Calculated properties

According to DFT (r2SCAN), CaU$_{4}$O$_{13}$ [P$\bar{1}$] has a calculated band gap of 1.91 eV.

According to DFT (r2SCAN), Nb$_{3}$V$_{3}$O$_{13}$ [Cm] has a calculated density of 4.39 g/cm³, a crystal binding energy relative to isolated atoms of 6.41 eV/atom and an electronic density of states at the Fermi level N(E$_{F}$) of 0.17 per eV per atom.

According to DFT (r2SCAN), CuZnPS$_{4}$ [I$\bar{4}$] has a calculated band gap of 2.17 eV.

According to DFT (r2SCAN), RbAu$_{3}$Tl$_{5}$ [P6/mmm] has a cell volume per atom of 29.3 Å³/atom.

At the DFT (r2SCAN) level, Tl3CuF6 [C2/m] shows a cell volume per atom of 17.1 Å³/atom.

According to HSE06+D3, bismuth tantalate (BiTaO$_{4}$) [I4$_{1}$/a] has a calculated min. direct gap of 4.74 eV, a calculated density of 9.69 g/cm³ and an energy relative to the most stable decomposition products of 68 meV/atom. Experimentally, BiTaO4 (P-1) has a band gap of 2.77 eV (powder, UV-visible diffuse reflectance). Experimentally, BiTaO4 (phase not stated) has a density of 9.149 g/cm³ (from XRD lattice parameters).

At the DFT (r2SCAN) level, Li$_{2}$NbH$_{7}$ [I4/mmm] shows a net magnetization of 0.00 μ_B/atom.

At the r²SCAN+rVV10 level, Mn2RhCl6 [Pnnm] shows a highest magnetic moment on any atom of 4.34 μ_B, a saturation magnetisation μ_0M_s of 0.00 T and an energy by which FM order is favored over the best competing order of -9 meV per magnetic atom.

According to r²SCAN+U, NiTiF$_{6}$ [R$\bar{3}$] has a cell volume per atom of 12.6 Å³/atom.

At the DFT (r2SCAN) level, CsBiF6 [F-43m] shows a cell volume per atom of 25.2 Å³/atom. Experimentally, CsBiF6 (R-3) has a volume of 18.78 Å³/atom (diffraction).

According to DFT (r2SCAN), FeBe$_{2}$Si$_{2}$ [C2/m] (remark: the magnetic order is undecided) has a highest magnetic moment on any atom of 1.02 μ_B, a saturation magnetisation μ_0M_s of 0.19 T, an unsigned degree of spin polarisation at E$_{F}$ of 13 % and an energy by which FM order is favored over the best competing order of 0.0 meV per magnetic atom.

At the DFT (r2SCAN) level, ScHfTi2N5 [Cm] shows an energy relative to the most stable decomposition products of 29 meV/atom.

According to r²SCAN+rVV10, Fr4SnPo2Se [C2/c] has a formation enthalpy of -0.94 eV/atom.

At the r²SCAN+rVV10 level, RaSr$_{2}$Bi$_{2}$ [C2/c] shows a calculated density of 5.59 g/cm³, an energy relative to the most stable decomposition products of 95 meV/atom and a crystal binding energy relative to isolated atoms of 3.13 eV/atom.

According to HSE06+D3, bismuth zinc titanate (Bi$_{2}$ZnTiO$_{6}$) [P4mm] has a net magnetization of 0.00 μ_B/atom.

According to DFT (r2SCAN), Na5BiUO8 [Pmmm] has a cell volume per atom of 14.4 Å³/atom.

At the DFT (r2SCAN) level, KBiClF$_{6}$ [Cm] shows a high-frequency dielectric constant ε$_{∞}$ (r2SCAN) of 1.98.

According to r²SCAN+rVV10, Ta$_{2}$NiTe$_{3}$ [C2/m] has a signed spin polarisation of the current (majority +, minority −) of 0.0 %.

According to DFT (r2SCAN), Hf$_{2}$Ti$_{3}$S$_{2}$ [P6$_{3}$/mmc] has a calculated density of 7.54 g/cm³, an energy relative to the most stable decomposition products of 134 meV/atom, a crystal binding energy relative to isolated atoms of 5.58 eV/atom and an electronic density of states at the Fermi level N(E$_{F}$) of 0.48 per eV per atom.

According to DFT (r2SCAN), TlCr$_{4}$VS$_{8}$ [Cm] has a formation enthalpy of -1.04 eV/atom.

At the DFT (r2SCAN) level, VFe$_{2}$B$_{2}$ [Amm2] shows a formation enthalpy of -0.43 eV/atom.

According to HSEsol, AgCd$_{2}$InS$_{4}$ [Cm] has a calculated band gap of 1.19 eV.

According to DFT (r2SCAN), KIr$_{2}$SnSb [P4/nmm] has a calculated band gap of 0.00 eV.

According to PBEsol+DMFT at 600 K with a fixed double counting, paramagnetic, CoFeVO$_{4}$ [Imma] (double counting: fixed, kelvin: 600) has a charge gap of the paramagnetic DMFT solution of 0.0 eV, a max. long-lived local moment m$_{z}$ (DMFT, PM phase) of 3.8 μ_B and a largest unscreened (instantaneous) local moment along one axis within DMFT of 3.90 μ_B.

According to r²SCAN+rVV10, PtInI$_{7}$ [P$\bar{1}$] has a net magnetization of 0.00 μ_B/atom.

At the hybrid DFT (HSE06) level, iodine pentafluoride (IF$_{5}$) [I4] shows a calculated band gap of 6.68 eV.

According to DFT (PBE), Sr$_{2}$AuBrF$_{2}$ [P4mm] has a formation enthalpy of -2.60 eV/atom.

At the DFT (r2SCAN) level, MnCr$_{5}$S$_{8}$ [I$\bar{4}$m2] shows a cell volume per atom of 18.2 Å³/atom.

At the DFT (PBE) level, NaMnFeH7 [Imm2] shows a cell volume per atom of 8.2 Å³/atom.

According to HSEsol, RaMgI$_{4}$ [I4$_{1}$/a] has a cell volume per atom of 42.8 Å³/atom.

At the r²SCAN+U level, Ni2O2(OH) [Cmc21] shows a cell volume per atom of 8.7 Å³/atom.

According to DFT (r2SCAN), Ru$_{2}$Ga$_{3}$ [I4/mmm] (without spin polarization) has a cell volume per atom of 13.8 Å³/atom.